According to optB88-vdW, a neutral Cl vacancy in PbFCl-type barium hydride chloride (24-atom cell, from the pure elements) (remark: doubtful: it includes the strain energy of another functional's geometry) has a defect formation energy of 5.60 eV.
According to r²SCAN, a neutral H interstitial in Li3N (P6/mmm) (under +1% of biaxial strain in the (0001) plane, 32-atom cell, Li-rich) (remark: doubtful: it includes the strain energy of another functional's geometry) has a defect formation energy of 0.60 eV.
According to optB88-vdW, a sheet of HfZrSnSeS5 has an ionization energy of 6.54 eV.
According to LDA, a (1 0 0) slab of Ge3Si (P-4m2) (9.9 Å film, hydrogen-capped) (remark: doubtful: it includes the strain energy of another functional's geometry) has a γ (relative to bulk and molecular H2) of 0.149 J/m².
At the RPBE level, the (010) surface of TiGeSi (Fdd2) (4.3 Å film) shows a work function φ of 3.78 eV.
Experiment gives SnSe2 (P-3m1) a volume of 25.64 Å³/atom (diffraction). At the PET-MAD-S 1.6 (machine-learned potential) level, tin diselenide (Fdd2) shows a mean atomic volume of 31.6 Å³ per atom.
At the PBE+D3 level, a (1 0 0) slab of tetragonal barium metaplumbate (I4/mcm) (6.0 Å film) (remark: doubtful: it includes the strain energy of another functional's geometry) shows a γ_surf of 0.87 J/m².
According to r²SCAN, a (1 0 0) slab of In2AlAs3 (I-4m2) (10.5 Å film) has an ionization energy of 5.20 eV.
Measurements on LaAlO3 (R-3c) find a static permittivity of 24 (perovskite, 300 K, length-dependent impedance measurement). At the PBEsol level, rhombohedral perovskite lanthanum aluminate shows a static dielectric constant κ of 26.6.
According to HSE06, a sheet of Bi3SbSe3Te3 (remark: doubtful) has an electron affinity χ of 4.73 eV.
At the PBE level, the (110) surface of FeCoPt2 (Pmmm) (4.4 Å film) shows a mean distance to the closest neighbouring atom of 2.564 Å, an extent of the slab's atomic coordinates along the surface normal of 2.344 Å and a minimum nearest-neighbour distance of 2.525 Å.
According to PBEsol, In substituting for Sn in rutile SnO2 (P42/mnm) (1 in 8) has a substitutional energy of 2.36 eV.
At the r²SCAN level, a neutral Nb vacancy in NbWSe4 (P-6m2) (54-atom cell, from the pure elements) (remark: doubtful: it includes the strain energy of another functional's geometry) shows a defect formation energy of 4.74 eV.
At the revPBE+D3 level, a neutral Bi-on-Sb antisite defect (site 1 of 3) in BiSb3Te6 (Cm) (30-atom cell, from the pure elements) (remark: doubtful: it includes the strain energy of another functional's geometry) shows a defect formation energy of -0.20 eV.
According to r²SCAN, a (1 0 0) slab of TaWSi4 (C2/m) (16.0 Å film) has a work function φ of 4.34 eV.
At the PBEsol level, a (11-20) slab of AlBN2 (R3m) (4.3 Å film) shows an ionization energy of 4.83 eV.
According to r2SCAN+rVV10, Sn2GeSe6 (C2/m) has a computed Eg of 0.21 eV.
According to PBE+D3(BJ), a Ga dopant on a Si site (site 4 of 4) in SnSi4C3Ge2 (Cm) (1 in 12) has a DOS within ~0.4 eV of EF of 0.165 states/eV per atom.
According to PBEsol, the (110) surface of CoNi (P4/mmm) (3.5 Å film) has a DOS within ~0.2 eV of EF of 1.577 states/eV per atom, a spin polarisation near the Fermi level of -78.08 % and a largest local spin magnetic moment μ_spin of 1.878 Bohr magnetons.
At the PBE level, an Al dopant on a Ge site (next to 1 Au, 3 Pt and 6 Zn) in PtAuZn2Ge2 (R3m) (1 in 8) shows a DOS within ~0.4 eV of EF of 0.379 states/eV per atom.
According to optB88-vdW, a two-dimensional (2D) nanosheet of LaNbN2Cl2 (R3m) (1 layer) (remark: doubtful) has an ionization energy of 7.29 eV.
According to PBE, the (10-10) surface of Ca2PbF6 (P-3m1) (7.0 Å film) has an electron affinity χ of 2.29 eV.
At the PBEsol level, a neutral Ga-on-Te antisite defect in Ga2S2Te (I41md) (30-atom cell) shows a total spin moment ms of the cell of 1 Bohr magnetons and a largest local spin magnetic moment μ_spin of 0.188 Bohr magnetons.
According to r²SCAN, a (0 0 1) slab of eta-AuSn4 (Ccce) (9.8 Å film) has a DOS within ~0.2 eV of EF of 0.395 states/eV per atom.